C6H17Cl2N3O5Pt (P-1): theory against experiment

Volume
- expt.: 9.90 Å³/atom (100 K, diffraction)
- calculated, r²SCAN+rVV10: 9.46 Å³/atom